Formula & Symmetry & Case & Theory & Remark & Result & expt. \\
\hline
ZnS & P3m1 & - & GW (G₀W₀@PBE) & - & calculated band gap 3.36 eV & ZnS (β, F-43m): band gap = 3.6 eV (0 K) \\
orthorhombic ordered Ge$_{0.3}$Si$_{0.7}$ & Imm2 & +1% uniaxial strain along [010] & hybrid DFT (HSE06) & - & distance from germanium to the furthest atom in its first coordination sphere 2.434 Å; average strain perpendicular to the loading direction -0.198 % & - \\
tetragonal CuAuBa$_2$ & P4/mmm & - & DFT-PBEsol & - & bulk elastic modulus 33 GPa & - \\
zinc-blende BP & F$\bar{4}$3m & - & GFN1-xTB (tight binding) & - & cell volume per atom 12.0 Å^3/atom & volume = 11.77 Å³/atom (diffraction) \\
ZrTaNb & I4mm & - & DFT-PBEsol & without LO-TO splitting & highest optical phonon frequency at Γ 184 cm^-1 & - \\
YTeBr & Pmmn & - & r²SCAN+D3(BJ) & without LO-TO splitting & highest optical phonon frequency at Γ 199 cm^-1 & - \\
cubic ordered Mg$_{0.75}$Zn$_{0.25}$Te & P$\bar{4}$3m & +1.5% biaxial strain in the (111) plane & PET-OMAD-S (machine-learned potential) & - & strain energy 2.987 meV per atom; mean in-plane stress (negative in compression) 0.977 GPa & - \\
rhombohedral Zr$_3$Ge$_3$N$_8$ & R$\bar{3}$m & - & DFT-PBEsol & - & C$_{13}$ 135.3 GPa; C$_{33}$ 372.2 GPa; C$_{44}$ 62.93 GPa; ν$_H$ 0.336; longitudinal wave velocity of the polycrystalline aggregate 7.112 km/s; v$_t$ (polycrystal) 3.537 km/s & - \\
hexagonal PtIrTi & P6$_3$/mmc & - & DFT (r2SCAN) & - & formation enthalpy -0.84 eV atom⁻¹ & - \\
rhombohedral NiIr$_3$ & R$\bar{3}$m & - & DFT-PBEsol & - & cell volume per atom 13.3 Å^3/atom & - \\
monoclinic ordered SnS$_{1.5}$Te$_{0.5}$ & Pm & - & BEEF-vdW & - & cell volume per atom 28.2 Å^3/atom & - \\
orthorhombic SnGaYZn & Pmmm & - & DFT-PBEsol & without LO-TO splitting & highest optical phonon frequency at Γ 203 cm^-1 & - \\
trigonal Nb$_2$Ta$_3$MoC$_3$ & P3m1 & - & PET-OMat-S (machine-learned potential) & without LO-TO splitting & highest optical phonon frequency at Γ 641 cm^-1 & - \\
AuCu6Ge & P-6m2 & - & DFT (LDA) & - & electronic density of states near the Fermi level (within about 0.2 eV) 0.331 states/eV per atom & - \\
tetragonal Mo$_5$V$_3$ & P4/mmm & -1.5% biaxial strain in the (001) plane, other dimensions held & DFT-PBEsol & without LO-TO splitting & highest optical phonon frequency at Γ 316 cm^-1 & - \\
Zr3C2 & R-3c & - & DFT-PBEsol & - & cell volume per atom 15.1 Å^3/atom & - \\